DFT results

[r²SCAN0] Al3NPAs [No. 44], ε_[010] = +0.5%, uniaxial: theoretical Eg^dir = 2.158 eV
[evGW@r²SCAN] CaAu2SiSTe3 [Cm]: theoretical Eg^dir = 1.502 eV
[HSE06] KRbLiVTe4 [I-4]: theoretical Eg^dir = 1.480 eV, hole effective mass (harmonic mean over directions) = 1.688 m0
[PBEsol] Cu2GeS3 [Cmc21]: theoretical Eg^dir = 0.357 eV; vs experiment: Cu2GeS3 (Cc): band gap 1.59 eV (exciton photoluminescence)
[TASK] PNO2F6 [No. 12], at a pressure of 2 GPa: theoretical Eg^dir = 4.415 eV
[HSE06] RbC2N2Br [No. 12], (001) plane strained biaxially by -1.5%: theoretical Eg^dir = 6.726 eV
[B1WC] MgAg2SiTe4 [No. 121], (100) plane strained biaxially by -2%: theoretical Eg^dir = 1.385 eV
[r2SCAN] Sc2O2S (scandium oxysulphide) [No. 164], in the unit cell of Sc2O2Se: theoretical Eg^dir = 3.077 eV
[r2SCAN] HfZrNiS4 [Cm], -1% biaxial strain in the (001) plane: theoretical Eg^dir = 0.184 eV
[HSE06] MgHgO2 [R-3m], +2% uniaxial strain along [1-100], other dimensions held: theoretical Eg^dir = 3.683 eV, total energy per atom referenced to zero strain = 2.094 meV per atom, uniaxial stress σ (positive in tension) = 2.790 GPa
[LDA] downeyite (selenious anhydride): theoretical Eg^dir = 3.758 eV
[r²SCANh] antifluorite dimagnesium silicide, ε_[001] = -1.2%, uniaxial: theoretical Eg^dir = 2.921 eV, total energy per atom referenced to zero strain = 1.224 meV per atom, uniaxial stress σ (positive in tension) = -1.515 GPa; vs experiment: unstrained Mg2Si (antifluorite, Fm-3m): smallest direct gap 2.27 eV (E0 transition at k = 0, tentative assignment, electroreflectance)